With GGA-PBE, we obtain for CsCl-type lithium chloride a mean atomic volume of 17.7 Å3/atom. When LiCl (Fm-3m) is measured, the volume is 17.00 Å³/atom (diffraction).